DFT results

At the Boltzmann equation in r2SCAN level, Sm3IrO7 in P212121 (temperature: 300) (remark: without scattering by spins) shows a mean lattice thermal conductivity in r2SCAN at 300 K of 2.41 W/(m K), a lattice thermal conductivity in its worst direction at 300 K by the Boltzmann equation in r2SCAN of 1.73 W/(m K) and a ratio of the best direction's lattice thermal conductivity to the worst's at 300 K by the Boltzmann equation in r2SCAN of 1.67.

According to Boltzmann equation in r2SCAN, Ca2SmTaO6 in P21 (temperature: 300) has a mean lattice thermal conductivity in r2SCAN at 300 K of 1.9 W/(m K), a lattice thermal conductivity in its worst direction at 300 K by the Boltzmann equation in r2SCAN of 1.80 W/(m K), a ratio of the best direction's lattice thermal conductivity to the worst's at 300 K by the Boltzmann equation in r2SCAN of 1.12, a mean width of the phonons, as a share of their frequency, in r2SCAN at 300 K of 4.6 % and a share of the lattice thermal conductivity that is tunnelling between modes at 300 K by the Boltzmann equation in r2SCAN of 30.99 %.

At the Boltzmann equation in r2SCAN level, spinel Ga2MgO4 (temperature: 300) shows a mean lattice thermal conductivity in r2SCAN at 300 K of 22.5 W/(m K), a lattice thermal conductivity in its worst direction at 300 K by the Boltzmann equation in r2SCAN of 22.45 W/(m K), a ratio of the best direction's lattice thermal conductivity to the worst's at 300 K by the Boltzmann equation in r2SCAN of 1.00, a mean width of the phonons, as a share of their frequency, at 300 K by the Boltzmann equation in r2SCAN of 1.43 % and a share of the lattice thermal conductivity that is tunnelling between modes at 300 K by the Boltzmann equation in r2SCAN of 3.59 %. Experiment gives it a thermal conductivity of 16.26 W/(m K) (spinel, single crystal, 298 K).

At the Boltzmann equation in r2SCAN level, ZrGe2O6 in P-31m (temperature: 300) shows a mean lattice thermal conductivity in r2SCAN at 300 K of 17.1 W/(m K), a lattice thermal conductivity in its worst direction at 300 K by the Boltzmann equation in r2SCAN of 15.90 W/(m K), a ratio of the best direction's lattice thermal conductivity to the worst's at 300 K by the Boltzmann equation in r2SCAN of 1.12, a mean width of the phonons, as a share of their frequency, at 300 K by the Boltzmann equation in r2SCAN of 1.20 % and a share of the lattice thermal conductivity that is tunnelling between modes at 300 K by the Boltzmann equation in r2SCAN of 3.00 %.

According to Boltzmann equation in r2SCAN, InGa3N4 in P63mc (temperature: 300) has a mean lattice thermal conductivity in r2SCAN at 300 K of 79.1 W/(m K), a lattice thermal conductivity in its worst direction at 300 K by the Boltzmann equation in r2SCAN of 74.61 W/(m K), a ratio of the best direction's lattice thermal conductivity to the worst's at 300 K by the Boltzmann equation in r2SCAN of 1.18, a mean width of the phonons, as a share of their frequency, at 300 K by the Boltzmann equation in r2SCAN of 0.26 % and a share of the lattice thermal conductivity that is tunnelling between modes at 300 K by the Boltzmann equation in r2SCAN of 0.28 %. In the lab, In0.25Ga0.75N (alloy, P63mc) shows a thermal conductivity of 2.8 W/(m K) (film, 608 nm, 295 K, time-domain thermoreflectance).

At the Boltzmann equation in r2SCAN level, CsLuSeO3Br2 in P21/c (temperature: 300) shows a mean lattice thermal conductivity in r2SCAN at 300 K of 0.48 W/(m K), a lattice thermal conductivity in its worst direction at 300 K by the Boltzmann equation in r2SCAN of 0.20 W/(m K), a ratio of the best direction's lattice thermal conductivity to the worst's at 300 K by the Boltzmann equation in r2SCAN of 3.23, a mean width of the phonons, as a share of their frequency, at 300 K by the Boltzmann equation in r2SCAN of 7.90 % and a share of the lattice thermal conductivity that is tunnelling between modes at 300 K by the Boltzmann equation in r2SCAN of 39.00 %.

At the Boltzmann equation in r2SCAN level, Ta2VWSe6 in P6322 (temperature: 300) (remark: without scattering by spins) shows a mean lattice thermal conductivity in r2SCAN at 300 K of 10.4 W/(m K), a lattice thermal conductivity in its worst direction at 300 K by the Boltzmann equation in r2SCAN of 3.96 W/(m K) and a ratio of the best direction's lattice thermal conductivity to the worst's at 300 K by the Boltzmann equation in r2SCAN of 3.44.

According to Boltzmann equation in r2SCAN, Ti2Fe4GaAs in P4/mmm (temperature: 300) has a mean lattice thermal conductivity in r2SCAN at 300 K of 33.3 W/(m K), a lattice thermal conductivity in its worst direction at 300 K by the Boltzmann equation in r2SCAN of 31.83 W/(m K), a ratio of the best direction's lattice thermal conductivity to the worst's at 300 K by the Boltzmann equation in r2SCAN of 1.07, a mean width of the phonons, as a share of their frequency, at 300 K by the Boltzmann equation in r2SCAN of 0.22 % and a share of the lattice thermal conductivity that is tunnelling between modes at 300 K by the Boltzmann equation in r2SCAN of 0.56 %.

According to Boltzmann equation in r2SCAN, BeZn2O3 in Imm2 (temperature: 300) has a mean lattice thermal conductivity in r2SCAN at 300 K of 22.9 W/(m K), a lattice thermal conductivity in its worst direction at 300 K by the Boltzmann equation in r2SCAN of 20.68 W/(m K), a ratio of the best direction's lattice thermal conductivity to the worst's at 300 K by the Boltzmann equation in r2SCAN of 1.19, a mean width of the phonons, as a share of their frequency, at 300 K by the Boltzmann equation in r2SCAN of 1.05 % and a share of the lattice thermal conductivity that is tunnelling between modes at 300 K by the Boltzmann equation in r2SCAN of 0.85 %.

At the Boltzmann equation in r2SCAN level, BaSiI in I-4 (temperature: 300) shows a mean lattice thermal conductivity in r2SCAN at 300 K of 0.27 W/(m K), a lattice thermal conductivity in its worst direction at 300 K by the Boltzmann equation in r2SCAN of 0.26 W/(m K), a ratio of the best direction's lattice thermal conductivity to the worst's at 300 K by the Boltzmann equation in r2SCAN of 1.11, a mean width of the phonons, as a share of their frequency, at 300 K by the Boltzmann equation in r2SCAN of 5.43 % and a share of the lattice thermal conductivity that is tunnelling between modes at 300 K by the Boltzmann equation in r2SCAN of 32.37 %.

At the Boltzmann equation in r2SCAN level, SnPtS in R3 (temperature: 300) shows a mean lattice thermal conductivity in r2SCAN at 300 K of 5.98 W/(m K), a lattice thermal conductivity in its worst direction at 300 K by the Boltzmann equation in r2SCAN of 5.31 W/(m K), a ratio of the best direction's lattice thermal conductivity to the worst's at 300 K by the Boltzmann equation in r2SCAN of 1.38, a mean width of the phonons, as a share of their frequency, in r2SCAN at 300 K of 0.4 % and a share of the lattice thermal conductivity that is tunnelling between modes at 300 K by the Boltzmann equation in r2SCAN of 3.14 %.

At the Boltzmann equation in r2SCAN level, CuAu-ordered In0.5Ga0.5P (temperature: 300) shows a mean lattice thermal conductivity in r2SCAN at 300 K of 59.3 W/(m K), a lattice thermal conductivity in its worst direction at 300 K by the Boltzmann equation in r2SCAN of 52.85 W/(m K), a ratio of the best direction's lattice thermal conductivity to the worst's at 300 K by the Boltzmann equation in r2SCAN of 1.18, a mean width of the phonons, as a share of their frequency, at 300 K by the Boltzmann equation in r2SCAN of 0.30 % and a share of the lattice thermal conductivity that is tunnelling between modes at 300 K by the Boltzmann equation in r2SCAN of 0.00 %.

According to Boltzmann equation in r2SCAN, tetragonal zircon VBiO4 (temperature: 300) has a mean lattice thermal conductivity in r2SCAN at 300 K of 1.85 W/(m K), a lattice thermal conductivity in its worst direction at 300 K by the Boltzmann equation in r2SCAN of 1.53 W/(m K), a ratio of the best direction's lattice thermal conductivity to the worst's at 300 K by the Boltzmann equation in r2SCAN of 1.64, a mean width of the phonons, as a share of their frequency, at 300 K by the Boltzmann equation in r2SCAN of 6.48 % and a share of the lattice thermal conductivity that is tunnelling between modes at 300 K by the Boltzmann equation in r2SCAN of 23.71 %. Experimentally, VBiO4 (C2/c) has a thermal conductivity of 1.74 W/(m K) (polycrystal, 96% dense, 295 K, laser flash diffusivity with DSC heat capacity).

At the Boltzmann equation in r2SCAN level, orthorhombic CrLaO3 (temperature: 300) (remark: without scattering by spins) shows a mean lattice thermal conductivity in r2SCAN at 300 K of 5.8 W/(m K), a lattice thermal conductivity in its worst direction at 300 K by the Boltzmann equation in r2SCAN of 4.80 W/(m K) and a ratio of the best direction's lattice thermal conductivity to the worst's at 300 K by the Boltzmann equation in r2SCAN of 1.33. When CrLaO3 (Pnma) is measured, the thermal conductivity is 0.04 W/(cm K) (perovskite).

According to Boltzmann equation in r2SCAN, MgLi2Si in F-43m (temperature: 300) has a mean lattice thermal conductivity in r2SCAN at 300 K of 3.34 W/(m K), a lattice thermal conductivity in its worst direction at 300 K by the Boltzmann equation in r2SCAN of 3.34 W/(m K), a ratio of the best direction's lattice thermal conductivity to the worst's at 300 K by the Boltzmann equation in r2SCAN of 1.00, a mean width of the phonons, as a share of their frequency, at 300 K by the Boltzmann equation in r2SCAN of 6.10 % and a share of the lattice thermal conductivity that is tunnelling between modes at 300 K by the Boltzmann equation in r2SCAN of 17.00 %.

According to Boltzmann equation in r2SCAN, Ni3MgO6 in Cmmm (temperature: 300) has a mean lattice thermal conductivity in r2SCAN at 300 K of 33.9 W/(m K), a lattice thermal conductivity in its worst direction at 300 K by the Boltzmann equation in r2SCAN of 25.86 W/(m K), a ratio of the best direction's lattice thermal conductivity to the worst's at 300 K by the Boltzmann equation in r2SCAN of 1.58, a mean width of the phonons, as a share of their frequency, at 300 K by the Boltzmann equation in r2SCAN of 0.85 % and a share of the lattice thermal conductivity that is tunnelling between modes at 300 K by the Boltzmann equation in r2SCAN of 1.04 %.